DFT results

beta-tin-type InSb [I-4m2], +1.6% biaxial strain in the (001) plane, other dimensions held by PET-MAD-S 1.6 (machine-learned potential) → strain energy per atom 5.569 meV/atom, average in-plane stress (tensile positive) 1.946 GPa
ScInO3 [R3c] by r²SCAN+D3(BJ)-ATM → elastic constant C33 245.8 GPa, elastic constant C44 77.82 GPa, ν (Hill average) 0.318, vL (polycrystal) 7.114 km/s, transverse sound velocity vt of the polycrystalline aggregate 3.675 km/s, Debye temperature ΘD from the average sound velocity 532.8 K
BiSbI [Cm] by LDA (remark: doubtful: the gap is so narrow that the bands may be crossed or inverted) → calculated VBM–CBM gap 0.06 eV
Ag2Li2Cl3Br [Pmm2] by PBE → calculated VBM–CBM gap 2.02 eV
Hg2TeO3 [Pma2] by r²SCAN+rVV10 → calculated VBM–CBM gap 2.05 eV
Ti3W3Al2C4 [P-3m1] by PET-OMat-S (machine-learned potential) → formation energy -0.50 eV per atom
NaLiNb2O6 [R3] by HSE06@PBE → calculated minimum direct energy gap 6.051 eV
CuIn2 [I4/mmm] by PBE+D3(BJ) → min. optical phonon freq. at Γ (imag. as negative) 52.17 cm^-1
BiMnS3 [C2/m], (010) biaxial strain, ε = +0.75% by rev-vdW-DF2 → calculated minimum direct energy gap 0.673 eV
zinc-blende HgSe [F-43m] by PBE+D3(BJ) → volume per atom 29.4 A^3/atom; vs experiment: volume 27.98 Å³/atom (diffraction)
AgCl [P63mc] by GFN1-xTB (tight binding) → calculated minimum direct energy gap 2.659 eV; vs experiment: AgCl (Fm-3m): smallest direct gap 5.15 eV
RuNiAl2 [Cmmm], uniaxial [100] strain of +3% by PET-MAD-S 1.6 (machine-learned potential) → strain energy per atom 8.753 meV/atom, applied uniaxial stress (σ > 0 for tension) 7.241 GPa
TiAl [R-3m] by PBE → formation energy -0.20 eV per atom; vs experiment: TiAl (P4/mmm): formation enthalpy -70.2 kJ/mol
PbSi2CGe2 [Imm2] by MACE-MPA-0 (machine-learned potential) → B0 42 GPa
LiBiHf2O6 [C2/m], +1.6% biaxial strain in the (001) plane, other dimensions held by PBE → average nearest-neighbor distance 2.041 angstrom, min. Hf–1NN distance 1.888 angstrom, maximum first-shell bond length around hafnium 2.110 angstrom
PdNi3Ge4 [Pm] by PBE → volume per atom 14.5 A^3/atom